body-centered cubic Ta, uniaxial [111] strain of -1.2% / MS-PBEl / volume per atom 17.7 A^3/atom [experimental value: unstrained Ta (Im-3m): volume 18.01 Å³/atom (diffraction)]
ZnAlPO (Pca21) / DFT (PBEsol) / volume per atom 15.4 A^3/atom